First-principles data

When B4 MgSe is calculated with r²SCAN+rVV10, the bulk modulus K is 51 GPa. Measurements on MgSe (Fm-3m) find a bulk modulus of 62.8 GPa (powder, energy-dispersive X-ray diffraction under pressure).
We ran r2SCAN on Li6PS5I [Cc] and found that its bulk modulus K is 29 GPa.
We ran r2SCAN on Ca2MnRh3Ge4 [P-4m2] and found that its bulk modulus K is 109 GPa.
We ran r2SCAN on tetragonal SrScPt2Ga [I-4m2] and found that its bulk modulus K is 97 GPa.
We ran r2SCAN on La3AuC [C2/m] and found that its bulk modulus K is 49 GPa.
We ran r2SCAN on Ta3Cr3N [Fd-3m] and found that its bulk modulus K is 257 GPa.
When MnSn3S6 [P21/m] is calculated with r2SCAN, the bulk modulus K is 44 GPa.
We ran r2SCAN on Zr2Pd4Au3 [C2/m] and found that its bulk modulus K is 172 GPa.
We ran r²SCAN+rVV10 on rhombohedral Y8CTe3S3 [R-3m] and found that its bulk modulus K is 72 GPa.
We ran r2SCAN on YNi4Au8 [I4/mmm] and found that its bulk modulus K is 142 GPa.
We ran r2SCAN on monoclinic PtCu4Si [C2/m] and found that its bulk modulus K is 184 GPa.
When monoclinic La2ScRhO6 [P21/c] is calculated with r2SCAN, the bulk modulus K is 179 GPa.